According to MACE-MPA-0 (machine-learned potential), ThCr2Si2-type LaPd2As2 has a volume of 19.7 Å³ per atom. At the r2SCAN+SOC level, Cu3In3SiSe8 in P-4, #81 (cell parameters taken from Cu3Ga3SiSe8) shows a computed smallest direct gap of 0.864 eV. According to r²SCAN, KCuInGaTe4 in I-4 has an energy of formation of -0.48 eV per atom. At the DFT-LDA level, delta′-dititanium nitride shows a volume of 12.0 Å³ per atom. In the lab, it shows a volume of 12.58 Å³/atom (diffraction). At the r²SCAN level, RbKAuAs in Ama2, #40 (external pressure of 3 GPa) (remark: doubtful) shows a mean electronic relative permittivity of 6.789 and a long-wavelength refractive index (mean over directions) of 2.606. According to HSE, chalcopyrite copper indium ditelluride has a computed band gap of 0.99 eV. When CuInTe2 (I-42d) is measured, the band gap is 0.95 eV (chalcopyrite, 298 K). At the HSE level, stannite Cu2CdSnTe4 (under uniaxial strain of +1.5% in the [100] direction) shows a computed smallest direct gap of 0.699 eV, an energy relative to the unstrained cell of 0.762 meV/atom and a uniaxial stress, positive in tension of 0.538 GPa. According to DFT-LDA, YGaF6 in Fm-3m, #225 has an energy of formation of -3.56 eV per atom. According to r²SCAN, Ag2AuCoO4 in Pm, #6 (cell parameters taken from Na2AuCoO4) has a net moment of 0.00 μB per atom. At the r²SCAN level, Sr3Ag2Cd2P4 in P-3m1 shows a bulk modulus of 61 GPa. According to rVV10, VSn2S3Se3 in R3, #146 has a lowest optical phonon at the zone centre (negative if imaginary) of 49.18 cm⁻¹. According to HSE, LaPtGe2Sn in I4mm, #107 has a volume of 22.0 Å³ per atom. At the PET-OMat-S (machine-learned potential) level, Mo2RuNi in Pmm2, #25 shows a volume of 14.0 Å³ per atom. According to r²SCAN, ScNb2Mo in Immm, #71 has a density of 7.354 g/cm³, a mean distance to the nearest neighbour of 2.727 Å, a lattice constant a of 3.296 Å, a lattice constant b of 4.837 Å, a lattice constant c of 9.254 Å and a mean distance from the Sc site to its 14 nearest neighbours of 3.085 Å. At the r²SCAN level, Sc2O2ClBr in P4mm, #99 (remark: doubtful) shows a hole mass (harmonic mean over directions) of 0.981 m_e. At the HSE level, MnGa2In6 in P-62m, #189 shows a lowest optical phonon at the zone centre (negative if imaginary) of 36.33 cm⁻¹. According to HSE12s, Au3In in Pmmn, #59 has a density of states within about 0.2 eV of the Fermi level of 0.264 states/eV per atom. According to GFN1-xTB (tight binding), SnSi2Ge3 in P3m1, #156 ((0001) in-plane biaxial strain of -1.5%, no out-of-plane cell relaxation) has an energy relative to the unstrained cell of 6.138 meV/atom and a mean in-plane stress, positive in tension of -2.693 GPa. According to Stillinger-Weber (force field), Zn5Se3STe in Cm, #8 ((001)-plane biaxial strain: +1%) has a volume of 23.6 Å³ per atom. At the r2SCANh level, ScMoN3 in Pmc21, #26 shows a volume of 11.8 Å³ per atom. According to HSE, BeCd3Se2Te2 in Pmm2, #25 (cell parameters taken from BeHg3Se2Te2) has a computed smallest direct gap of 1.501 eV. According to DFT-LDA, Al3As2Sb in Imm2, #44 (remark: doubtful: it includes the strain energy of another functional's geometry) has an energy of formation of -0.34 eV per atom. According to GGA-PBEsol, WPdSi2 in P4/mmm has a density of states within about 0.2 eV of the Fermi level of 0.516 states/eV per atom, a mean Fermi velocity of 4.124 10⁵ m/s, a shear modulus (Hill average) of 38.49 GPa, a Young's modulus (Hill average) of 108.7 GPa, an elastic constant C11 of 258.9 GPa and an elastic constant C12 of 212.6 GPa. According to vdW-DF2, Sb2S2Te in C2/m, #12 has a computed band gap of 0.75 eV.